First-principles data

Within r2SCAN+U, monoclinic Bi2O4Sr in #15 is found to have a net magnetic moment μ of 0.00 μB/atom.

Within r2SCANh, PbTi2O5 in Pmmn is found to have a ΔHf of -2.83 eV atom⁻¹.

triclinic AgF6Sn in #2 was studied in r2SCAN+rVV10, where its mean atomic volume equals 13.9 Å^3/atom. In the lab, it shows a volume of 14.73 Å³/atom (diffraction).

cubic H6IrK2Na in #225 was studied in DFT-r2SCAN, where its crystallographic density Dx equals 3.86 g/cc and its cohesive energy equals 2.86 eV atom⁻¹.

Within DFT-r2SCAN, NaCaPO4 in Pnma is found to have a crystallographic density Dx of 2.85 g/cc, a formation energy ΔEcp relative to the most competing phases of -34 meV per atom and a cohesive energy of 5.43 eV atom⁻¹. Experiment gives NaCaPO4 (buchwaldite, Pmn21) a density of 3.21 g/cm³ (calculated from X-ray cell).

tetragonal BaGe2Sc2 in #139 was studied in r2SCAN+rVV10, where its net magnetic moment μ equals 0.00 μB/atom.

BeRh2O4 in Pnma was studied in DFT-HSE06, where its calculated band gap Eg equals 2.85 eV.

Within DFT-r2SCAN, hexagonal Ga3MoTi5 in #193 is found to have a net magnetic moment μ of 0.12 μB/atom.

rhombohedral NaSr2Zn12Zr4 in #160 was studied in r2SCAN+rVV10, where its crystallographic density Dx equals 5.68 g/cc, its formation energy ΔEcp relative to the most competing phases equals 35 meV per atom, its cohesive energy equals 2.88 eV atom⁻¹ and its total DOS at the Fermi energy equals 0.40 per eV per atom.

triclinic Al17Ca47Sc2 in #1 was studied in DFT-r2SCAN, where its net magnetic moment μ equals 0.00 μB/atom.

Within DFT-r2SCAN, antiperovskite InLa3O is found to have a mean atomic volume of 26.3 Å^3/atom.

the (201) tetragonal Ge3O8Pt surface in #113 was studied in DFT-r2SCAN, where its surface energy σ equals 1.46 J m⁻².

Within r2SCAN+rVV10, Ba2HfTe4 in Pbam is found to have a bulk elastic modulus of 35 GPa.

Within DFT-HSE06, rhombohedral N2ScY in #166 is found to have a ΔHf of -1.88 eV atom⁻¹.

the (10-13) hexagonal AsHfRh surface in #186 was studied in DFT-r2SCAN, where its surface energy σ equals 1.82 J m⁻².

Mg2SnGeN4 in I-4 was studied in DFT-r2SCAN, where its bulk elastic modulus equals 147 GPa.

Within r2SCAN+rVV10, trigonal B2F6Te in #144 is found to have a modulus of rigidity of 3 GPa and a modulus of elasticity of 8 GPa.

The (201) surface of ZrFe4P2 in P42/mnm was studied in DFT-r2SCAN, where its workfunction equals 4.21 eV.

Within DFT-r2SCAN, HgOsO4 in Cmmm is found to have a crystallographic density Dx of 9.34 g/cc, a formation energy ΔEcp relative to the most competing phases of 72 meV per atom and a cohesive energy of 4.13 eV atom⁻¹.

monoclinic Te3V2 in #12 was studied in r2SCAN+rVV10, where its mean atomic volume equals 24.5 Å^3/atom.

orthorhombic ordered MgSe0.5S0.5 in #62 was studied in DFT-r2SCAN, where its calculated band gap Eg equals 3.33 eV.

Within DFT-r2SCAN, SrPbO3 in R-3c is found to have a ΔHf of -1.91 eV atom⁻¹. As measured, SrPbO3 (Pnma) has a formation enthalpy of -949.4 kJ/mol (powder, 298.15 K, isoperibol solution calorimetry in 6M HCl).

monoclinic AlF7Hf in #14 was studied in DFT-r2SCAN, where its mean atomic volume equals 11.5 Å^3/atom.

orthorhombic indium(I) iodide in #63 was studied in r2SCAN+rVV10, where its ΔHf equals -0.52 eV atom⁻¹. In the lab, it shows a formation enthalpy of -116.3 kJ/mol (298 K).